DFT results

- ZrRh3B in Pm-3m, (100) surface: r2SCAN meta-GGA surface energy σ 2.24 J m-2
- Cs4RaNp3O12 in Amm2: r²SCAN+rVV10 net magnetic moment μ 0.00 Bohr magnetons per atom
- CsPbF3 (caesium lead fluoride) in R3c, rhombohedral: HSE06 hybrid DFT computed Eg (direct) 4.82 eV
- HfNi4Cd in F-43m, cubic: r2SCAN meta-GGA average volume per atom 13.1 Å³/atom
- Lu2Hf2O7 (lutetium hafnate) in P-4m2, tetragonal: r²SCAN+rVV10 average volume per atom 12.3 Å³/atom
- K2S2O7 (potassium pyrosulphate) in C2, monoclinic: HSE06 hybrid DFT computed band gap 7.29 eV
- TlBaPO4 in P-3m1: HSEsol computed Eg (direct) 5.09 eV, computed fundamental gap including spin–orbit effects 4.76 eV, theoretical density 6.48 g/cm³, E_compound − E_competing phases 41 meV per atom
- Sr5PtCdTl in Ima2, orthorhombic: r2SCAN meta-GGA formation enthalpy -0.50 eV per atom
- Cs2PbSn in C2, monoclinic: r²SCAN+rVV10 theoretical density 5.29 g/cm³, atomization energy per atom 2.38 eV per atom
- MgSnN2 (magnesium tin nitride) in Pmc21, orthorhombic: HSE06 hybrid DFT computed band gap 2.17 eV; vs experiment: MgSnN2 (alloy, Fm-3m): band gap = 2.3 eV
- Rb2TlLuF6 in P1, triclinic: HSE06 hybrid DFT formation enthalpy -3.19 eV per atom
- BaCu2P4 in I4/mmm, tetragonal: r2SCAN meta-GGA average volume per atom 19.0 Å³/atom
- K2CS3 in C2/m, monoclinic: r2SCAN meta-GGA net magnetic moment μ 0.00 Bohr magnetons per atom
- Cs3Mn2F9 in Cm: r²SCAN+U+rVV10 average volume per atom 18.1 Å³/atom
- Rb2MgGe4 in F-43m: r2SCAN meta-GGA formation enthalpy -0.19 eV per atom
- Cu5Ta2S8 in I-42m: r²SCAN+rVV10 net magnetic moment μ 0.00 Bohr magnetons per atom
- HfIrB in Pnma, orthorhombic: r2SCAN meta-GGA net magnetic moment μ 0.00 Bohr magnetons per atom
- TlInBr2 in R-3m, rhombohedral: r²SCAN+rVV10 theoretical density 5.59 g/cm³, E_compound − E_competing phases 55 meV per atom, atomization energy per atom 2.78 eV per atom
- Sc3Ni4Si2B2 in Immm, orthorhombic: DFT (PBE) net magnetic moment μ 0.00 Bohr magnetons per atom
- LiNbCl6 (lithium hexachloroniobate) in R3, rhombohedral: r²SCAN+rVV10 net magnetic moment μ 0.00 Bohr magnetons per atom
- CsPO3 in P212121: r²SCAN+rVV10 theoretical density 3.90 g/cm³, E_compound − E_competing phases -89 meV per atom, atomization energy per atom 5.07 eV per atom
- W11B4P4 in P-4m2: r2SCAN meta-GGA modulus of elasticity in shear 159 GPa, tensile modulus 404 GPa
- NaSnF3 (sodium tin trifluoride) in P63mc, hexagonal: HSE06+D3 formation enthalpy -2.52 eV per atom
- K2SbF5 (potassium pentafluoroantimonate) in Cmcm, orthorhombic: DFT (PBE) theoretical density 3.19 g/cm³, E_compound − E_competing phases 8 meV per atom, atomization energy per atom 3.90 eV per atom